Simulation summary

Crystal	Space group	System	experiment	Method	Remark	Volume [Å^3/atom]
rhombohedral Sb2Se2Te	R-3m	under uniaxial strain of -1% in the [0001] direction	unstrained Sb2Se2Te (R3m): volume = 28.79 Å³/atom (diffraction)	PET-OMat-S+D3(BJ) (machine-learned potential)	-	28.1
cubic intermetallic PdAlSn	F-43m	-	-	HSE03	-	19.5
BaSrHfPtO6	Cm	-	-	DFT (r2SCAN)	-	13.4
monoclinic Ca2GeSiZn2	C2/m	-	-	DFT (PBEsol)	-	20.7
rhombohedral HgInPS	R3m	-	-	DFT (r2SCAN)	-	25.8
tetragonal intermetallic VAu	P4/nmm	-	-	MACE-MPA-0 (machine-learned potential)	-	15.5
tetragonal N2SZr2	I4/mmm	-	N2SZr2 (P-3m1): volume = 14.43 Å³/atom (diffraction)	DFT (PBEsol)	-	20.2
orthorhombic copper tin sulfide (Cu2SnS3)	Imm2	-	Cu2SnS3 (Cc): volume = 20.11 Å³/atom (diffraction)	r2SCAN+D3(BJ)-ATM	-	19.7
tetragonal intermetallic SrMgAgSn2	I-4m2	under uniaxial strain of -1.5% in the [001] direction	-	OFR2	-	25.6
cubic francium molybdenum copper iodide (Fr2MoCuI6)	Fm-3m	at a pressure of 1 GPa	-	DFT (PBEsol)	not the ground state	34.7
Rb2Pb2STe2	C2/m	-	-	DFT (PBEsol)	-	40.2
cubic cesium strontium cadmium chloride (Cs2SrCdCl6)	Fm-3m	-1.6% (110) biaxial strain	-	PET-OMAD-S (machine-learned potential)	-	31.0
tetragonal intermetallic Ba2LaAu	P4/mmm	-	-	AM05	-	38.1
cubic ordered Ge0.375Si0.625	P-43m	-	-	PET-OMAD-S (machine-learned potential)	-	20.9
monoclinic cadmium mercury zinc sulfide (CdHgZn2S4)	Cm	under uniaxial strain of +0.75% in the [010] direction	-	Stillinger-Weber (force field)	-	22.3
hexagonal barium strontium zirconium oxide (BaSrZr2O6)	P-6m2	-	-	hybrid DFT (HSE06)	-	15.1
Cd5SeTe4	R3m	-	-	PET-OMat-S (machine-learned potential)	-	35.0
MnP-type PdSi	Pnma	-3% biaxial strain in the (001) plane	unstrained PdSi (Pnma): volume = 14.51 Å³/atom (diffraction)	PET-OMAD-S (machine-learned potential)	-	14.1
tetragonal yttrium gallium nitride (YGa3N4)	I-42m	-	-	DFT-LDA	-	12.5
hexagonal calcium rhodium gallium germanide (CaRh3GaGe)	P-6m2	-	-	r2SCAN+D3(BJ)-ATM+SOC	-	16.9
4H-ZnS	P63mc	+1.2% uniaxial strain along [11-20]	unstrained ZnS (4-layer polytype, P63mc): volume = 19.81 Å³/atom (diffraction)	DFT (PBEsol)	-	19.3
Ca2EuLa3Zn3In3	Imm2	-	-	DFT (r2SCAN)	-	28.3
MgGe3S2Se2	R-3m	-	-	DFT (r2SCAN)	-	20.6
Mg2HgZnTe4	P3m1	-	-	PET-OMat-S (machine-learned potential)	-	33.8